{"formula": "RbLiCl2", "sg": "P4/nmm", "xc": "HSE06", "remark": "without LO-TO splitting", "highest zone-center phonon frequency [cm-1]": 385}
{"formula": "InNY3", "sg": "Pm-3m, No. 221", "xc": "AM05", "remark": "without LO-TO splitting", "highest zone-center phonon frequency [cm-1]": 416}
{"formula": "CaF2", "sg": "Fm-3m", "case": "+2% uniaxial strain along [110]", "experimental value": "unstrained CaF2 (fluorite, Fm-3m): highest zone-centre phonon = 323 cm⁻¹ (single crystal, 300 K, Raman spectroscopy)", "xc": "r2SCAN+D4", "remark": "without LO-TO splitting", "highest zone-center phonon frequency [cm-1]": 333}
{"formula": "GeSc2Te", "sg": "R-3m, No. 166", "xc": "PBEsol", "remark": "without LO-TO splitting", "highest zone-center phonon frequency [cm-1]": 250}
{"formula": "Bi3Ca2", "sg": "Immm, No. 71", "xc": "r2SCAN", "remark": "without LO-TO splitting", "highest zone-center phonon frequency [cm-1]": 172}
{"formula": "CdBe3S3Se", "sg": "Pmm2", "case": "-3% uniaxial strain along [100]", "xc": "HSE06", "remark": "without LO-TO splitting", "highest zone-center phonon frequency [cm-1]": 637}
{"formula": "InRu2Ti", "sg": "Fm-3m, No. 225", "xc": "PBEsol", "remark": "without LO-TO splitting", "highest zone-center phonon frequency [cm-1]": 216}
{"formula": "L12 Ir3Ta", "sg": "Pm-3m, No. 221", "xc": "HISS", "remark": "without LO-TO splitting", "highest zone-center phonon frequency [cm-1]": 199}
{"formula": "VFeRhPt", "sg": "Pmmm", "case": "-0.5% uniaxial strain along [001]", "xc": "PET-OMat-S (machine-learned potential)", "remark": "without LO-TO splitting", "highest zone-center phonon frequency [cm-1]": 222}
{"formula": "ordered AlP0.5As0.5", "sg": "P3m1, No. 156", "case": "with the lattice vectors of Ga2PAs", "xc": "HISS", "remark": "without LO-TO splitting", "highest zone-center phonon frequency [cm-1]": 490}
{"formula": "NaCrTiS4", "sg": "Cm", "xc": "PBEsol", "remark": "without LO-TO splitting", "highest zone-center phonon frequency [cm-1]": 399}
{"formula": "CdLi2Te4Th", "sg": "P2/m, No. 10", "xc": "r2SCAN", "remark": "without LO-TO splitting", "highest zone-center phonon frequency [cm-1]": 251}
{"formula": "CdPbSe2", "sg": "P-4m2, No. 115", "xc": "r2SCAN", "remark": "without LO-TO splitting", "highest zone-center phonon frequency [cm-1]": 175}
{"formula": "Nb2PdSi2", "sg": "Immm, No. 71", "case": "-1.5% [100] uniaxial strain", "xc": "r2SCAN", "remark": "without LO-TO splitting", "highest zone-center phonon frequency [cm-1]": 496}
{"formula": "dehydroxylated pyrophyllite (Al2O11Si4)", "sg": "P-1, No. 2", "case": "+1.5% [010] uniaxial strain", "xc": "SevenNet-l3i5+D3(BJ) (machine-learned potential)", "remark": "without LO-TO splitting", "highest zone-center phonon frequency [cm-1]": 1095}
{"formula": "Ag2CdPbS2Se2", "sg": "Fmm2, No. 42", "case": "sheared by +1.2% between the [100] and [010] axes", "xc": "MACE-MPA-0 (machine-learned potential)", "remark": "without LO-TO splitting", "highest zone-center phonon frequency [cm-1]": 254}
{"formula": "BeCuGaTe3", "sg": "Cm", "xc": "SevenNet-0+D3(BJ) (machine-learned potential)", "remark": "without LO-TO splitting", "highest zone-center phonon frequency [cm-1]": 426}
{"formula": "anatase O2Ti", "case": "+0.8% [001] uniaxial strain", "experimental value": "unstrained O2Ti (anatase, I41/amd): highest zone-centre phonon = 639 cm⁻¹ (powder, Raman)", "xc": "r2SCAN", "remark": "without LO-TO splitting", "highest zone-center phonon frequency [cm-1]": 634}
{"formula": "AsNOTh2", "sg": "P3m1, No. 156", "case": "under biaxial strain of +1.5% in the (0001) plane", "xc": "PBEsol", "remark": "without LO-TO splitting", "highest zone-center phonon frequency [cm-1]": 488}
{"formula": "HgMg3Se3Te", "sg": "P3m1", "xc": "r2SCAN", "remark": "without LO-TO splitting", "highest zone-center phonon frequency [cm-1]": 293}
{"formula": "CaSiZn", "sg": "C2/m, No. 12", "xc": "PBEsol", "remark": "without LO-TO splitting", "highest zone-center phonon frequency [cm-1]": 357}
{"formula": "AuCuSn", "sg": "I4/mmm, No. 139", "case": "uniaxial strain ∥ [110]: +4.5%, transverse dimensions constant", "xc": "MACE-MPA-0 (machine-learned potential)", "remark": "without LO-TO splitting", "highest zone-center phonon frequency [cm-1]": 152}
{"formula": "MgCd2Se3", "sg": "P-3m1", "xc": "PET-OMAD-S (machine-learned potential)", "remark": "without LO-TO splitting", "highest zone-center phonon frequency [cm-1]": 251}
{"formula": "FH2K3", "sg": "Immm, No. 71", "xc": "r2SCAN+D3(BJ)", "remark": "without LO-TO splitting", "highest zone-center phonon frequency [cm-1]": 727}